In the lab, GaV4Se8 (R3m) shows a saturation moment per atom of 0.06538 μB (rhombohedral distorted lacunar spinel, 1.8 K, SQUID magnetometry).
Q: What does DFT-PBE give for GaV4Se8 (R3m)?
A: The maximum local magnetic moment is 1.42 μ_B and the magnetization is 0.04 T.

Task: estimate the G0W0 with the Bethe-Salpeter equation (from r2SCAN) result for BaBi2O6 (P-31m).
Answer: energy of the lowest-lying direct excitonic state at the G₀W₀+BSE level 2.79 eV and calculated exciton binding energy Eb accounted for in the optical band gap 0.46 eV

Task: estimate the DFT-r2SCAN result for TaNiB (P-62m).
Answer: elastic shear modulus 148.4 GPa and modulus of elasticity 380 GPa

Task: estimate the r2SCAN+U result for Li5Fe3Ga2O10 (Pm).
Answer: magnetic moment 0.00 μ_B/atom